formula	space group	system	theory	remark	result	measured
AlB2-type niobium diboride	-	-	DFT-r2SCAN	-	enthalpy of formation -0.76 eV/atom	formation enthalpy -251.2 kJ/mol (298 K)
Au3Cu5	Cmmm	at 3 GPa	EAM (force field)	without LO-TO splitting	highest-frequency Γ mode without LO–TO splitting 221 1/cm	-
Ca2SF2	P-3m1	-	vdW-DF2	without LO-TO splitting	highest-frequency Γ mode without LO–TO splitting 318 1/cm	-
orthorhombic Ag2ZnSiS2Se2	Fmm2, No. 42	-	DFT-r2SCAN	-	minimum optical phonon frequency ω_min at the Γ point (imaginary modes negative) 40.14 1/cm	-
hexagonal beryllium monoxide	P63/m, No. 176	under 3 GPa pressure	SG4	-	V/N 8.0 A^3/atom	BeO (P63mc) at ambient pressure: volume 6.90 Å³/atom (diffraction)
Li3PSe4	P-43m	-	DD-r2SCANH	-	calculated smallest valence-to-conduction band gap at the same k-point 4.500 eV	-
Sn3SiGe4	Cm	at 1.5 GPa	DFT-r2SCAN	-	unit-cell parameter a 14.03 Å; unit-cell parameter b 4.185 Å; cell length c 7.284 Å; density 5.319 g cm⁻³; average nearest-neighbor distance 2.511 Å; distance from germanium to the closest atom in its first coordination shell 2.453 Å	-
tetragonal Nb-Mo-Co compound Nb3Mo2Co	P4/mmm, No. 123	-	DFT-r2SCAN	-	density 9.227 g cm⁻³; average nearest-neighbor distance 2.730 Å; unit-cell parameter a 3.193 Å; cell length c 9.350 Å; mean first-shell distance at the Nb site 2.881 Å	-
cubic Sc-Pt-Co-In compound ScPtCoIn	F-43m, No. 216	-	GAM	without LO-TO splitting	highest-frequency Γ mode without LO–TO splitting 247 1/cm	-
monoclinic Cd3In2GaP3Se3	Cm, No. 8	-	DFT-PBEsol	-	minimum optical phonon frequency ω_min at the Γ point (imaginary modes negative) 43.31 1/cm	-
scheelite-type lead molybdenum oxide	-	-	vdW-DF-cx	doubtful: it includes the strain energy of another functional's geometry	enthalpy of formation -1.97 eV/atom	formation enthalpy -1052 kJ/mol (solution calorimetry)
orthorhombic Ta-Rh compound TaRh	Cmcm, No. 63	-	r2SCAN+rVV10	-	V/N 15.9 A^3/atom	-